Computed values

PdPt4 (space group I4/m) by DFT (r2SCAN) → density 19.38 g/cm³, energy relative to the most stable decomposition products 3 meV per atom, cohesive energy of the solid 5.36 eV/atom, density of states at the Fermi energy 1.70 per eV per atom
NiCu3 (space group Pm-3m) by DFT (r2SCAN) → compression modulus 179 GPa
Al2Ba2KF11 (space group I4/mmm, no. 139) by hybrid DFT (HSE06) → calculated energy band gap 9.56 eV
Rb2Ti2O5 (space group C2/m), (001) surface by DFT (r2SCAN) → surface energy σ 0.34 J/m²
Cu2LiSbS4 (001) surface (space group I-42m, no. 121) by DFT (r2SCAN) → surface energy σ 0.41 J/m²
Sn2(BF4)F3 (space group Pnma) by DD-RSH-CAM with spin-orbit coupling → calculated smallest vertical gap relative to the band gap Eg, both from DD-RSH-CAM 0.02 eV
TlCu15Zn8Ge8S32 (space group P-4) by r2SCANh → total magnetic moment per atom 0.00 μB/atom
InAgCa2Te4 (101) surface (space group I-42m, no. 121) by r2SCAN+rVV10 → surface energy σ 0.40 J/m²
ZnTa8 (110) surface (space group I4/mmm, no. 139) by r2SCAN+rVV10 → surface energy σ 2.70 J/m²
Zr32N33 (space group P-43m), no spin by DFT (r2SCAN) → ΔHf -1.87 eV/atom
Cu5Sm4P7 (114) surface (space group I-42m, no. 121) by r2SCAN+rVV10 → surface energy σ 1.17 J/m²
VTi2O5 (space group Cmcm, no. 63) by DFT (r2SCAN) → modulus of elasticity in shear 72 GPa, E 193 GPa
BiCoSb14Te24 (space group Cm) by r2SCAN+rVV10 → compression modulus 32 GPa
SnNiCoMn (space group P4/nmm, no. 129) by DFT (r2SCAN) → total magnetic moment per atom 1.33 μB/atom; vs lab value: SnNiCoMn (F-43m): saturation moment per atom 1.2 μB (5 K, magnetisation isotherm to 50 kOe)
NaYMgWO6 (space group P21) by DFT (r2SCAN) → density 6.05 g/cm³, energy relative to the most stable decomposition products -14 meV per atom, cohesive energy of the solid 6.11 eV/atom
ZnTi3N (space group Cmcm, no. 63) by DFT (r2SCAN) → elongation of the Wulff shape 1.04, flatness of the equilibrium crystal shape 1.17, Wulff area ratio A_{hkl}/A_total for the dominant form 29.5 %, weighted surface energy of the Wulff shape 2.17 J/m², E_form (5 nm NP) -0.772 eV/atom, Wulff shape sphericity Ψ 0.94
Sn2SrP2 (space group R-3m, no. 166) by DFT (r2SCAN) → modulus of elasticity in shear 36 GPa, E 85 GPa
Fe14CoGa (space group Cmmm), (111) surface by DFT (r2SCAN) → surface energy σ 2.43 J/m²
double perovskite TiMnLa2O6 by r2SCAN+U → calculated energy band gap 2.22 eV
Nb8InCa7F48 (space group P-1, no. 2) by DFT (r2SCAN) → modulus of elasticity in shear 9 GPa, E 19 GPa
NiTmGe3 (space group Cmmm, no. 65) by DFT (r2SCAN) → density 8.48 g/cm³, energy relative to the most stable decomposition products -4 meV per atom, density of states at the Fermi energy 0.24 per eV per atom
Hf2Na6O7 (space group P-1, no. 2) by hybrid DFT (HSE06) → calculated energy band gap 4.54 eV
U2K3O7 (space group I4/mmm, no. 139) by DFT (r2SCAN) (remark: the magnetic order is undecided) → total magnetic moment per atom 0.00 μB/atom
Y3SCl3 (space group R-3) by r2SCAN+rVV10 → ΔHf -2.21 eV/atom
BiAl2P (space group I-42d, no. 122) by an optimally tuned hybrid with spin-orbit coupling → calculated energy band gap 1.31 eV
MgSiTeO6 (10-13) surface (space group P-31c, no. 163) by DFT (r2SCAN) (remark: may be polar) → surface energy σ 1.34 J/m²
beryllia (space group F-43m, no. 216) by G0W0@r2SCAN → calculated minimum direct gap minus fundamental gap from G0W0, excluding exciton binding 0.95 eV
BiSnPt2Ba (103) surface (space group P21/m, no. 11) by r2SCAN+rVV10 → workfunction 3.71 eV
Pd3PrO4 (space group Pm-3n, no. 223) by DFT (r2SCAN) → density 8.51 g/cm³, energy relative to the most stable decomposition products 36 meV per atom, density of states at the Fermi energy 0.40 per eV per atom
RaSi4O9 (space group P-6c2, no. 188) by DFT (r2SCAN) → ΔHf -3.08 eV/atom
tricobalt boride (space group Pnma, no. 62) by DFT (r2SCAN) → ΔHf -0.11 eV/atom
Mg2TiSnS6O24 (space group R3, no. 146) by r2SCANh → calculated lowest direct bandgap 3.98 eV, calculated SOC-corrected band gap 3.92 eV, density 2.91 g/cm³, energy relative to the most stable decomposition products 3 meV per atom